Calculated properties

orthorhombic SrCa (Pmmm, no. 47), superlattice with 3/3 periodicity by revPBE+D3(BJ) → electronic density of states near the Fermi level (within about 0.4 eV) 1.174 states/eV per atom
orthorhombic Zr<sub>2</sub>MoWGe<sub>4</sub>Si<sub>4</sub> (Pmm2, no. 25), superlattice with 1/1 periodicity by r²SCAN → electronic density of states near the Fermi level (within about 0.4 eV) 0.350 states/eV per atom
hexagonal HfTiZr<sub>2</sub>N<sub>4</sub> (P-6m2, no. 187), superlattice with 3/3 periodicity by r²SCAN → electronic density of states near the Fermi level (within about 0.4 eV) 0.271 states/eV per atom
Ni2Pd2SiGe3 (Pm), 1 + 1 superlattice by GGA-PBEsol → electronic density of states near the Fermi level (within about 0.4 eV) 0.312 states/eV per atom
tetragonal Ti<sub>2</sub>TaNbRu<sub>4</sub> (P4/mmm, no. 123), superlattice with 1/1 periodicity by LDA → electronic density of states near the Fermi level (within about 0.4 eV) 0.720 states/eV per atom
tetragonal SnPbGeSi (P-4m2, no. 115), superlattice with 2/2 periodicity by GGA-PBEsol (remark: doubtful: the k-mesh, or the interpolation on it, may be too coarse) → electronic density of states near the Fermi level (within about 0.4 eV) 0.100 states/eV per atom
ZrTiNbN3 (P3m1) by GGA-PBEsol → electronic density of states near the Fermi level (within about 0.4 eV) 0.391 states/eV per atom
monoclinic Mn<sub>2</sub>S<sub>2</sub>TeSe (P2/m, no. 10), superlattice with 2/2 periodicity by LDA → electronic density of states near the Fermi level (within about 0.4 eV) 0.567 states/eV per atom, spin polarization near the Fermi level -25.31 %, maximum site-projected spin moment 2.669 μB
rhombohedral dicalcium nitride (Ca<sub>2</sub>N) (R-3m, no. 166) by optB88-vdW → electronic density of states near the Fermi level (within about 0.4 eV) 0.318 states/eV per atom
HfTiNbN3 (P3m1) by r2SCAN+rVV10 → electronic density of states near the Fermi level (within about 0.4 eV) 0.378 states/eV per atom
orthorhombic CrMo (Cmme, no. 67), superlattice with 2/2 periodicity by GGA-PBEsol → electronic density of states near the Fermi level (within about 0.4 eV) 0.820 states/eV per atom, Drude plasma energy ħω_p averaged over directions 7.257 eV, direction-averaged resistivity scaling figure of merit (ρ<sub>0λ</sub>) 6.042 10⁻¹⁶ Ω m²
hexagonal Mn<sub>3</sub>Fe<sub>3</sub>SnGe (P-6m2, no. 187), superlattice with 1/1 periodicity by GGA-PBE → electronic density of states near the Fermi level (within about 0.4 eV) 0.900 states/eV per atom, spin polarization near the Fermi level 13.90 %, maximum site-projected spin moment 1.887 μB
TiSeTe (P3m1) by r²SCAN → electronic density of states near the Fermi level (within about 0.4 eV) 0.357 states/eV per atom
monoclinic PdPtGeSi (Pm, no. 6), superlattice with 1/1 periodicity by r²SCAN → electronic density of states near the Fermi level (within about 0.4 eV) 0.247 states/eV per atom
MnNiSi (P63/mmc) by LDA → electronic density of states near the Fermi level (within about 0.4 eV) 0.809 states/eV per atom, spin polarization near the Fermi level -24.40 %, maximum site-projected spin moment 1.899 μB
tetragonal Ti<sub>4</sub>CoNiCu<sub>2</sub> (P4mm, no. 99), superlattice with 1/1 periodicity by GGA-PBEsol → electronic density of states near the Fermi level (within about 0.4 eV) 0.980 states/eV per atom, spin polarization near the Fermi level -15.85 %, maximum site-projected spin moment 0.931 μB
Cr2RhCo (Fm-3m) by LDA → electronic density of states near the Fermi level (within about 0.4 eV) 1.372 states/eV per atom, spin polarization near the Fermi level 44.89 %, maximum site-projected spin moment 1.828 μB
Cu4O2SeS (P21), 2 + 2 superlattice by GGA-PBEsol → electronic density of states near the Fermi level (within about 0.4 eV) 0.418 states/eV per atom
monoclinic FeCoPd<sub>2</sub>B<sub>4</sub> (Pm, no. 6) by vdW-DF-cx → electronic density of states near the Fermi level (within about 0.4 eV) 0.324 states/eV per atom
NiAs-type MoN (P63/mmc) by SCAN → electronic density of states near the Fermi level (within about 0.4 eV) 0.467 states/eV per atom
CuAuAgIn (P4/mmm), 1 + 1 superlattice by r²SCAN → electronic density of states near the Fermi level (within about 0.4 eV) 0.261 states/eV per atom
hexagonal Y<sub>2</sub>Fe<sub>2</sub>CuNi<sub>6</sub>Pt (P-6m2, no. 187), superlattice with 1/1 periodicity by r²SCAN → electronic density of states near the Fermi level (within about 0.4 eV) 0.714 states/eV per atom, spin polarization near the Fermi level -48.98 %, maximum site-projected spin moment 3.019 μB
monoclinic PtPdTe<sub>2</sub>Se<sub>2</sub> (P2/m, no. 10), superlattice with 1/1 periodicity by rSCAN → electronic density of states near the Fermi level (within about 0.4 eV) 0.376 states/eV per atom
hexagonal iron telluride by GGA-PBE → electronic density of states near the Fermi level (within about 0.4 eV) 0.871 states/eV per atom, spin polarization near the Fermi level -16.99 %, maximum site-projected spin moment 1.498 μB; vs experiment: FeTe (P4/nmm): ordered moment 2.3 μB (for Fe, approximate)
hcp aluminum (P6<sub>3</sub>/mmc, no. 194) by GGA-PBEsol → electronic density of states near the Fermi level (within about 0.4 eV) 0.420 states/eV per atom, Drude plasma energy ħω_p averaged over directions 12.78 eV, intraband plasma frequency ω<sub>p</sub> (E ∥ ab) 12.46 eV, ω<sub>p</sub> ∥ c 13.39 eV, direction-averaged resistivity scaling figure of merit (ρ<sub>0λ</sub>) 4.748 10⁻¹⁶ Ω m², ρλ perpendicular to the c-axis 4.974 10⁻¹⁶ Ω m²; vs experiment: Al (Fm-3m): plasma energy 14.76 eV (Drude parameter), plasma energy 15.3 eV (Drude fit to optical data), plasma energy 14.98 eV, product of resistivity and mean free path 7.6 10⁻¹⁶ Ω m² (single crystal, by Fuchs' model, residual resistivity against thickness)
NiAuMgZn (P4/mmm), 1 + 1 superlattice by GGA-PBEsol → electronic density of states near the Fermi level (within about 0.4 eV) 0.440 states/eV per atom
trigonal TaWCN (P3m1, no. 156), superlattice with 1/1 periodicity by SCAN → electronic density of states near the Fermi level (within about 0.4 eV) 0.233 states/eV per atom
hexagonal WAs (P6<sub>3</sub>mc, no. 186) by GGA-PBE → electronic density of states near the Fermi level (within about 0.4 eV) 0.954 states/eV per atom
orthorhombic Ti<sub>2</sub>Cr<sub>2</sub>CN<sub>3</sub> (Cmm2, no. 35), superlattice with 2/2 periodicity by GGA-PBEsol → electronic density of states near the Fermi level (within about 0.4 eV) 0.518 states/eV per atom, spin polarization near the Fermi level 23.00 %, maximum site-projected spin moment 2.049 μB
orthorhombic TaSbNb<sub>2</sub>C<sub>2</sub>S<sub>2</sub> (Pmm2, no. 25), superlattice with 1/1 periodicity by r²SCAN → electronic density of states near the Fermi level (within about 0.4 eV) 0.266 states/eV per atom
V2TaTiC4 (P2/m), 1 + 1 superlattice by GGA-PBEsol (remark: doubtful: the average over energy may be far from the value at the Fermi level itself, and can even change the other way) → electronic density of states near the Fermi level (within about 0.4 eV) 0.423 states/eV per atom
cubic rhodium (Rh) (Fm-3m, no. 225) by GGA-PBE → electronic density of states near the Fermi level (within about 0.4 eV) 1.470 states/eV per atom